First-principles data

* Sn$_{3}$SeTe$_{2}$ in P$\bar{3}$m1: GGA-PBEsol volume 29.4 Å³ per atom
* Mg6SnAl in P4/mmm: HSE volume 21.6 Å³ per atom
* Li3SbS3 in R-3, -2% biaxial strain in the (0001) plane: MACE-MPA-0 (machine-learned potential) volume 20.1 Å³ per atom
* Mg3Y3RhCuZn in P-62c: PET-OMat-S (machine-learned potential) volume 21.6 Å³ per atom
* IrSbP in P2$_{1}$/c, -0.8% equibiaxial strain in (001): SevenNet-0 (machine-learned potential) volume 19.1 Å³ per atom
* AuAg$_{2}$Pt$_{3}$Mg$_{6}$Ba$_{3}$ in Fmm2, +3% equibiaxial strain in (010): PET-OMAD-S (machine-learned potential) volume 24.4 Å³ per atom
* Nb$_{5}$BaO$_{8}$ in P4/m, -0.75% equibiaxial strain in (001): PET-OMAD-S (machine-learned potential) volume 12.6 Å³ per atom
* MgInAlTe4 in I-4: r²SCAN volume 34.3 Å³ per atom
* Ca$_{6}$SO$_{2}$Cl$_{6}$ in P$\bar{3}$1m: SevenNet-l3i5+D3(BJ) (machine-learned potential) volume 22.3 Å³ per atom
* PtRhTa$_{2}$ in Cmmm: rev-vdW-DF2 volume 15.9 Å³ per atom
* RuCo2Ni in Cm, +1.5% biaxial strain in the (010) plane: GGA-PBEsol volume 11.3 Å³ per atom
* WCrO6 in P4/nmm, at 5 GPa: CHGNet 0.3.0 (machine-learned potential) volume 13.3 Å³ per atom
* GeCl$_{3}$ in R$\bar{3}$, at 4 GPa: r2SCAN+D3(BJ) volume 23.9 Å³ per atom
* In$_{2}$PdF$_{5}$ in P4/mmm, +1% equibiaxial strain in (001): r²SCAN volume 19.0 Å³ per atom
* Cu$_{5}$AgNi$_{2}$ in Pmm2, under uniaxial strain of -1% in the [100] direction: PET-OMat-S (machine-learned potential) volume 12.2 Å³ per atom
* NiAl in P213: r²SCAN volume 12.0 Å³ per atom [measured: NiAl (Pm-3m): volume 11.96 Å³/atom (diffraction)]